We ran rVV10 on AlBN2 (Amm2, orthorhombic) and found that its ΔEf is -0.9 eV/atom.

When Cu2NiS3 (P-6m2) is calculated with PBE, the ΔEf is -0.2 eV/atom.

When PbRuSr2O6 (I4/m, tetragonal) is calculated with MACE-MPA-0 (machine-learned potential), the ΔEf is -1.9 eV/atom.

We ran PBEsol on NiCo5Fe2 (P4/mmm, tetragonal) and found that its ΔEf is 0.0 eV/atom.

We ran PBE on SnHfSr2O6 (C2/m, monoclinic) (remark: doubtful: it includes the strain energy of another functional's geometry) and found that its ΔEf is -2.8 eV/atom.

When HfZrGe2O8 (I-4) is calculated with PBE, the ΔEf is -2.6 eV/atom.

We ran PBEsol on GeSiC2 (P3m1, trigonal) and found that its ΔEf is 0.1 eV/atom.

When TaW5 (P2/m) is calculated with PET-MAD-S 1.6 (machine-learned potential), the ΔEf is 0.0 eV/atom.

We ran MACE-MPA-0 (machine-learned potential) on ScLaO3 (C2/m, monoclinic) and found that its ΔEf is -3.5 eV/atom.

When Zn5S3SeTe (R3m, rhombohedral) is calculated with MACE-MPA-0 (machine-learned potential), the ΔEf is -0.7 eV/atom.

When PtNi (Pm-3m, cubic) is calculated with LDA, the ΔEf is 0.0 eV/atom. In experiments on PtNi (P4/mmm), the formation enthalpy is -19 kJ/mol (298 K, calorimetry).

When PbSn4 (I-4m2) is calculated with PBE, the ΔEf is 0.1 eV/atom.